{"formula": "distrontium nitride (Sr2N)", "sg": "R-3m", "case": "lattice fixed to that of Ca2N", "xc": "WC", "density of states N(E) averaged over approximately E_F ± 0.2 eV [states/eV per atom]": 0.318, "mean magnitude of the group velocity on the Fermi surface [10⁵ m/s]": 4.620, "intraband plasma frequency ω_p (isotropic average) [eV]": 2.796, "ħω_p,ab [eV]": 3.250, "free-carrier plasma energy in the c direction [eV]": 1.524, "orientation-averaged ρλ product [10⁻¹⁶ Ω m²]": 30.35}
{"formula": "CaZn2Sb2", "sg": "P-3m1", "xc": "PW91", "density of states N(E) averaged over approximately E_F ± 0.2 eV [states/eV per atom]": 0.038}
{"formula": "WHfC2", "sg": "P-6m2", "xc": "GGA-PBE", "density of states N(E) averaged over approximately E_F ± 0.2 eV [states/eV per atom]": 0.638, "mean magnitude of the group velocity on the Fermi surface [10⁵ m/s]": 3.179}
{"formula": "SiPt", "sg": "Pmma", "xc": "GGA-PBE", "density of states N(E) averaged over approximately E_F ± 0.2 eV [states/eV per atom]": 0.366}
{"formula": "B1 lanthanum monoselenide", "xc": "GGA-PBEsol", "density of states N(E) averaged over approximately E_F ± 0.2 eV [states/eV per atom]": 0.599, "mean magnitude of the group velocity on the Fermi surface [10⁵ m/s]": 6.827, "intraband plasma frequency ω_p (isotropic average) [eV]": 5.502, "orientation-averaged ρλ product [10⁻¹⁶ Ω m²]": 11.73}
{"formula": "ZrRu", "sg": "Pm-3m", "case": "lattice fixed to that of TiRu", "xc": "GGA-PBE", "density of states N(E) averaged over approximately E_F ± 0.2 eV [states/eV per atom]": 0.297, "mean magnitude of the group velocity on the Fermi surface [10⁵ m/s]": 8.449}
{"formula": "L12 Pt3Zn", "sg": "Pm-3m", "xc": "PW91", "density of states N(E) averaged over approximately E_F ± 0.2 eV [states/eV per atom]": 0.849, "mean magnitude of the group velocity on the Fermi surface [10⁵ m/s]": 4.500}
{"formula": "hcp scandium", "sg": "P6_3/mmc", "case": "at 2 GPa", "xc": "GGA-PBEsol", "density of states N(E) averaged over approximately E_F ± 0.2 eV [states/eV per atom]": 1.847, "mean magnitude of the group velocity on the Fermi surface [10⁵ m/s]": 2.553, "G_VRH [GPa]": 36.48, "isotropic Young's modulus in the Voigt–Reuss–Hill (VRH) scheme [GPa]": 91.99, "elastic constant C11 [GPa]": 116.7, "elastic constant C12 [GPa]": 44.52, "measured": "Sc (P63/mmc) at ambient pressure: shear modulus = 29.1 GPa (CRC handbook value), C11 = 99.3 GPa (single crystal); Sc (hcp, P63/mmc) at ambient pressure: C12 = 39.7 GPa (300 K); Sc (α, P63/mmc) at ambient pressure: Young's modulus = 74.4 GPa (300 K)"}
{"formula": "NaZnSb", "sg": "P4/nmm", "case": "at 3 GPa", "xc": "optB86b-vdW", "density of states N(E) averaged over approximately E_F ± 0.2 eV [states/eV per atom]": 0.094}
{"formula": "B2 MgAu", "xc": "LDA", "density of states N(E) averaged over approximately E_F ± 0.2 eV [states/eV per atom]": 0.268, "mean magnitude of the group velocity on the Fermi surface [10⁵ m/s]": 13.85, "G_VRH [GPa]": 42.35, "isotropic Young's modulus in the Voigt–Reuss–Hill (VRH) scheme [GPa]": 112.7, "elastic constant C11 [GPa]": 135.6, "elastic constant C12 [GPa]": 99.16}
{"formula": "hcp Tc", "sg": "P63/mmc", "xc": "LDA", "density of states N(E) averaged over approximately E_F ± 0.2 eV [states/eV per atom]": 0.952, "mean magnitude of the group velocity on the Fermi surface [10⁵ m/s]": 5.328}
{"formula": "hexagonal rhenium diboride", "sg": "P6_3/mmc", "xc": "LDA", "density of states N(E) averaged over approximately E_F ± 0.2 eV [states/eV per atom]": 0.209}